Calculated properties

DFT-PBEsol gives tetragonal AgInSiS4 (I-4) a static refractive index n(0) averaged over directions of 2.601.
rMS-RPBEl predicts that orthorhombic CdHOF (Pmn21) has a theoretical energy band gap of 2.28 eV.
PET-OMAD-S (machine-learned potential) predicts that rhombohedral V2CuC (R3m) has an E_f of -0.28 eV atom⁻¹.
DFT-r2SCAN predicts that trigonal BaSrAl2Ga2O8 (P-3) ((0001) plane strained biaxially by +1%, remaining dimensions unchanged) has a softest optical mode frequency at q = 0 (negative if unstable) of 64.38 cm⁻¹, a direction-averaged optical dielectric constant of 3.062, a static refractive index n(0) averaged over directions of 1.750 and a birefringence n_∥ − n_⊥ relative to the optic axis of -0.049.
DFT-r2SCAN predicts that hexagonal LiBa2AgP2 (P-6m2) has a reciprocal of the direction-averaged inverse hole effective mass of 0.190 m_0.
SevenNet-l3i5 (machine-learned potential) predicts that rhombohedral HgCd4SeTe4 (R3m) has a softest optical mode frequency at q = 0 (negative if unstable) of 18.15 cm⁻¹.
DFT-PBEsol gives orthorhombic RuAgO3 (Pmmm) a theoretical energy band gap of 0.00 eV.
BEEF-vdW gives orthorhombic indium (In) (Cmcm) an electronic DOS in a window of about ±0.4 eV centered on the Fermi energy of 0.494 states/eV per atom, a direction-averaged Drude plasma frequency of 8.671 eV and a product of resistivity and electron mean free path, averaged over directions of 8.962 10⁻¹⁶ Ω m². As measured, In (I4/mmm) has a plasma energy of 10.9 eV (unrestricted Drude plus two-Lorentz fit).